Computed values

Crystal & Space group & Case & Method & Remark & Result & experimental value \\
\hline
Sr2HfZrO6 & P4/mmm & - & PBE & - & cell volume per atom 14.4 Å3/atom & - \\
MgNiO2 & R-3m & -2.4% biaxial strain in the (0001) plane & PBEsol & - & cell volume per atom 8.8 Å3/atom & - \\
orthorhombic CrNbS₄ & Cmmm & +2% [001] uniaxial strain & PBE & - & near-Fermi-level density of states (DOS, window half-width ≈ 0.2 eV) 0.424 states/eV per atom; spin polarization ratio near the Fermi energy 48.40 %; largest local magnetic moment (spin contribution) 2.701 Bohr magnetons & - \\
trigonal Ti₂Nb₃CrN₆ & P3m1 & - & PBE & doubtful: it includes the strain energy of another functional's geometry & heat of formation -1.33 eV atom⁻¹ & - \\
tetragonal bismuth trioxide (Bi₂O₃) & P4̄b2 & - & HSE06 & - & calculated minimum direct band gap 1.382 eV & Bi2O3 (β, tetragonal, P-421c): band gap 2.58 eV \\
rhombohedral Ni₄AgCuSn₂ & R3̄m & under biaxial strain of -0.75% in the (101̄0) plane & MACE-MPA-0 (machine-learned potential) & - & cell volume per atom 14.0 Å3/atom & - \\
tetragonal BNO₄ & I4̄ & - & rSCAN & - & heat of formation -0.82 eV atom⁻¹ & - \\
AuB3P3 & Pm & - & GFN1-xTB (tight binding) & - & near-Fermi-level density of states (DOS, window half-width ≈ 0.2 eV) 0.212 states/eV per atom & - \\
tetragonal Pb₂ZrSnO₆ & P4mm & -3.6% [001] uniaxial strain & PBEsol & - & cell volume per atom 13.8 Å3/atom & - \\
trigonal AuNiPdSn & P3m1 & under biaxial strain of -2% in the (112̄0) plane & PBE & doubtful: the k-mesh, or the interpolation on it, may be too coarse & near-Fermi-level density of states (DOS, window half-width ≈ 0.2 eV) 0.492 states/eV per atom & - \\
orthorhombic HfWTi₂O₈ & Cmmm & - & r²SCAN & - & net magnetization 0.17 μ_B/atom & - \\
orthorhombic HfSnO₄ & Cmmm & -0.5% [010] uniaxial strain & HSE06@PBE & - & calculated minimum direct band gap 3.921 eV & - \\
MgCdZnO3 & P21 & -3% biaxial strain in the (001) plane & r²SCAN & - & electron effective mass m* 0.25 mₑ & - \\
orthorhombic lithium tetrafluoroaluminate (LiAlF₄) & Cmmm & - & PBEsol & - & cell volume per atom 9.9 Å3/atom & - \\
Sc2InGaO6 & R3 & R3 order with 75% unlike pairs & PBE & - & total energy with respect to the R3 configuration with 100% unlike-atom pairs -5.421 meV atom⁻¹ & - \\
cubic perovskite cesium calcium chloride & Pm3̄m & (110) biaxial strain, ε∥ = +3%, ε⊥ = 0 & PBE & - & average nearest-neighbour interatomic distance 3.000 Å; shortest center-to-vertex distance in the Ca coordination polyhedron 2.774 Å; maximum first-shell bond length around calcium 2.814 Å & - \\
hexagonal Ta₄WN₅ & P6̄m2 & -1% [0001] uniaxial strain & r²SCAN & - & near-Fermi-level density of states (DOS, window half-width ≈ 0.2 eV) 0.210 states/eV per atom; elastic strain energy 2.362 meV atom⁻¹; tension-positive uniaxial stress -7.180 GPa & - \\
rhombohedral LiBiSn₂O₆ & R3 & - & SevenNet-0 (machine-learned potential) & without LO-TO splitting & highest phonon wavenumber at q = 0 (without LO–TO splitting) 669 cm^-1 & - \\
tetragonal WNiCuAl & P4mm & - & LAK & - & near-Fermi-level density of states (DOS, window half-width ≈ 0.2 eV) 0.529 states/eV per atom; average Fermi velocity 4.358 10⁵ m/s & - \\
rock-salt BaTe & Fm-3m & -1.5% uniaxial strain along [111] & PBEsol & - & static εr 12.7 & - \\
orthorhombic KLaTi₂O₆ & Pmm2 & under +5.4% shear between [001] and [010] & PBEsol & - & electron effective mass m* 0.61 mₑ & - \\
monoclinic Ga₃PAs₂ & Cc & - & PBEsol & - & ΔE relative to the Cm configuration -2.713 meV atom⁻¹ & - \\
orthorhombic strontium titanium oxide (SrTiO₃) & Amm2 & - & PBE & - & frequency of the lowest Γ-point optical mode (negative values denote imaginary frequencies) -45.18 cm^-1; direction-averaged optical dielectric constant 5.910; long-wavelength index of refraction (isotropic average) 2.431 & SrTiO3 (Pm-3m): refractive index 2.409 (single crystal, at 589 nm); SrTiO3 (cubic perovskite, Pm-3m): electronic permittivity 5.1 (single crystal, ellipsometry) \\
monoclinic ordered WSe₀.₂₅Te₁.₇₅ & Pm & under +3.38% shear between [001] and [010] & r2SCAN+rVV10 & - & near-Fermi-level density of states (DOS, window half-width ≈ 0.4 eV) 0.244 states/eV per atom & - \\
CdNi2O4 & Fd-3m & - & BLYP & - & near-Fermi-level density of states (DOS, window half-width ≈ 0.4 eV) 0.497 states/eV per atom; spin polarization ratio near the Fermi energy 82.35 %; largest local magnetic moment (spin contribution) 0.772 Bohr magnetons & - \\
SnGeN2 & R3m & - & LDA & doubtful: it relaxed to a cell whose proportions differ from the given one's by over 8% & electron effective mass m* 0.36 mₑ & - \\
CuAu-I ordered In₀.₅Ga₀.₅As & P4̄m2 & -1.5% [110] uniaxial strain & AM05 & without LO-TO splitting & highest phonon wavenumber at q = 0 (without LO–TO splitting) 237 cm^-1 & - \\
orthorhombic BaSrCuO₃ & Imm2 & (001) biaxial strain, ε∥ = -2.25%, ε⊥ = 0 & PBEsol & - & average nearest-neighbour interatomic distance 2.139 Å; shortest center-to-vertex distance in the O coordination polyhedron 1.902 Å; maximum first-shell bond length around oxygen 1.971 Å & - \\
rhombohedral magnesium hafnate (MgHfO₃) & R3m & - & PBE & doubtful & mean distance between the hafnium site and the 3 closest atoms 1.995 Å & - \\
A-type gadolinium(III) oxide & - & - & PBEsol+U & - & largest local magnetic moment (spin contribution) 6.994 Bohr magnetons & - \\
rhombohedral YLuAsBi & R3m & - & PBE & - & unit-cell parameter a 4.221 Å; c-axis lattice parameter 21.14 Å; volumetric mass density 8.364 g cm⁻³; average nearest-neighbour interatomic distance 2.950 Å & - \\
tetragonal Hf₂ZrTi₂N₅ & I4/mmm & under biaxial strain of +0.75% in the (001) plane & PBEsol & - & unit-cell parameter a 3.145 Å; c-axis lattice parameter 21.99 Å; volumetric mass density 9.376 g cm⁻³; average nearest-neighbour interatomic distance 2.164 Å; shortest center-to-vertex distance in the N coordination polyhedron 2.130 Å; maximum first-shell bond length around nitrogen 2.296 Å & - \\